Simulation summary

## Hf2TaN3 (C2/m)
AM05 results
electronic density of states near the Fermi level (within about 0.4 eV): 0.320 states/eV per atom

## HfTaNbAu (I4/mmm)
WC results
electronic density of states near the Fermi level (within about 0.4 eV): 0.872 states/eV per atom

## InS (R-3m)
SevenNet-0+D3(BJ) (machine-learned potential) results
atomic volume: 26.3 Å^3/atom
lab value: InS (Pnnm): volume = 23.29 Å³/atom (diffraction)

## SrAg2PbGe (C2)
HSE06 results
atomic volume: 24.7 Å^3/atom

## LaAg2Au2In (Imm2)
PBEsol results
remark: doubtful: the cell and its end members may not have kept one structure
mixing energy relative to LaAg4In and LaAu4In in the F-43m structure: -26.69 meV/atom

## AuAlS2 (Pccm)
r2SCAN+D3(BJ) results
hole conductivity effective mass (directional harmonic mean): 0.313 m_e
ΔE relative to R-3m: 65.47 meV/atom

## ScPdNi4 (F-43m), uniaxial [110] strain of +3%
r²SCAN results
theoretical density: 8.399 g/cm3
⟨dNN⟩: 2.489 Å
shortest Pd–X distance (X in the first shell): 2.752 Å
maximum first-shell Pd–neighbour separation r_max: 2.956 Å
average lateral strain: -0.846 %

## TiHfAu (P4/nmm)
r²SCAN results
electronic density of states near the Fermi level (within about 0.2 eV): 0.944 states/eV per atom
ħω_p (directional average): 3.759 eV
basal-plane Drude plasma energy ħω_p: 4.181 eV
free-carrier plasma energy in the c direction: 2.725 eV
direction-averaged resistivity scaling figure of merit (ρ0λ): 12.46 10⁻¹⁶ Ω m²
resistivity–mean free path product in the basal plane: 10.35 10⁻¹⁶ Ω m²

## RbAcS2 (P6_3/mmc)
r²SCAN results
me*: 0.65 m_e

## SrMgPdGe2 (I-4m2)
PBEsol results
elastic tensor component C33: 139.3 GPa
elastic tensor component C44: 49.86 GPa
ħω_p (directional average): 4.293 eV
basal-plane Drude plasma energy ħω_p: 4.379 eV
free-carrier plasma energy in the c direction: 4.115 eV
direction-averaged resistivity scaling figure of merit (ρ0λ): 18.49 10⁻¹⁶ Ω m²

## ordered Cd0.2Zn0.8S (R3m), shear strain of +3.6% between the [0001] and [11-20] directions
RS-DDH results
calculated direct gap Eg,dir: 2.920 eV
lab value: Cd0.2Zn0.8S (alloy, F-43m): band gap = 3.25 eV (film, 190 nm, optical absorption)

## NiCdGa (Amm2)
r²SCAN results
atomic volume: 16.9 Å^3/atom

## Zr2CoGe (P2_1/m)
MS0 results
electronic density of states near the Fermi level (within about 0.2 eV): 0.902 states/eV per atom

## CsLiMnTe2 (I-4m2), biaxial ε∥ = -0.8%, (001) plane
PBEsol+U results
remark: not the ground state
net spin moment: 1.00 μ_B/atom

## NaBaHgAs (F-43m)
r²SCAN results
hole conductivity effective mass (directional harmonic mean): 0.975 m_e

## A15 W
PBEsol+SOC results
remark: doubtful
electronic density of states near the Fermi level (within about 0.2 eV): 0.378 states/eV per atom

## ordered Ga2SeTe1.5S0.5 (P1)
PET-OMat-S (machine-learned potential) results
S-wave velocity of the polycrystalline material: 1.876 km/s
Debye temperature derived from elastic moduli: 199.7 K

## Sc4In3N7 (R3m)
r²SCAN results
me*: 0.57 m_e

## Fe3Ti2Si (P-3m1)
r²SCAN results
incompressibility: 234 GPa

## ordered Sr0.5Ca0.5BiO3 (R3)
r²SCAN results
mean high-frequency relative permittivity: 4.575
polarization-averaged long-wavelength refractive index: 2.139
double refraction (ne − no): 0.025

## YTi2Mn3 (P4/mmm)
PBEsol results
wavenumber of the lowest-lying optical phonon at the Brillouin zone centre (negative if imaginary): 82.90 cm^-1

## Ag3Ga (Pm-3m), +1.6% biaxial strain in the (111) plane
HSE06 results
remark: without LO-TO splitting
maximum zone-center phonon frequency (no LO-TO splitting): 150 cm^-1

## SrCu2Al (R-3m)
r²SCAN results
remark: without LO-TO splitting
maximum zone-center phonon frequency (no LO-TO splitting): 325 cm^-1

## Co3NiAl8 (Pm-3m)
PET-OMat-S (machine-learned potential) results
Hill shear modulus: 45.13 GPa
isotropic Young's modulus in the Voigt–Reuss–Hill (VRH) scheme: 119.4 GPa
highest Gamma-point phonon wavenumber of the calculated cell: 322.7 cm^-1
mixing energy relative to CoAl2 and NiAl2 in the Fm-3m structure: -1.092 meV/atom
Hill-averaged Poisson ratio: 0.323
polycrystalline P-wave velocity: 6.470 km/s

## Ga6AlSb7 (I-4m2)
r²SCAN results
me*: 0.03 m_e

## Si (C2/m), at 0.5 GPa
SCC-DFTB (tight binding) results
atomic volume: 21.1 Å^3/atom
lab value: Si (Fd-3m) at ambient pressure: volume = 20.02 Å³/atom (300 K, diffraction)

## PrNi2SiGe (Cmcm)
PET-OMat-S (machine-learned potential) results
remark: not the ground state
wavenumber of the lowest-lying optical phonon at the Brillouin zone centre (negative if imaginary): 81.92 cm^-1

## Ag2AlBO4 (I-4)
HSE06+BSE results
Eb^exc of the direct-exciton ground state: 0.425 eV

## Na2LiOCl (P4/mmm)
LDA results
me*: 0.38 m_e

## MgLuZn (P-62m)
r²SCAN results
incompressibility: 63 GPa

## V2S (P4/nmm)
HSE06+D3(BJ) results
electronic density of states near the Fermi level (within about 0.4 eV): 0.379 states/eV per atom

## cubic BaOsO3
PBEsol results
atomic volume: 12.8 Å^3/atom